Simulation summary

At the revPBE level, rock-salt GaN (Fm-3m) (remark: doubtful: it includes the strain energy of another functional's geometry) shows an energy relative to wurtzite of 496.6 meV/atom.

At the LDA level, an ultrathin sheet of vanadium sulfide (VS2) (in the NbS2 lattice) shows a computed energy gap of 0.00 eV.

At the PBEsol level, alpha-Ga2O3 (ε_[1-100] = -1.5%, uniaxial) shows an atomic volume of 9.7 Å³/atom. Measurements on unstrained Ga2O3 (C2/m) find a volume of 10.44 Å³/atom (273 K, diffraction).

At the r2SCAN level, ordered Cd0.5Mg0.5O (No. 166) shows a heat of formation of -2.06 eV/atom.

At the PBEsol level, Cu (No. 225) shows an atomic volume of 11.5 Å³/atom. As measured, it has a volume of 11.50 Å³/atom (diffraction).

According to HSE06@PBE, α-GeTe (R3m) has a computed lowest direct band-gap energy E_dir of 0.779 eV.

At the PET-OMAD-S (machine-learned potential) level, ordered Mg0.25Zn0.75S0.75Se0.25 (No. 160) (ε_[1-100] = +1.5%, uniaxial) shows an atomic volume of 20.9 Å³/atom.

According to PBEsol, GeTaCSn (No. 156) has a crystal density of 8.668 g/cc, an average distance from each atom to its closest neighbor of 2.316 angstrom, a lattice constant a of 3.273 angstrom, a length of lattice vector c of 15.87 angstrom and a mean distance between the Ta site and its first-shell neighbors of 2.057 angstrom.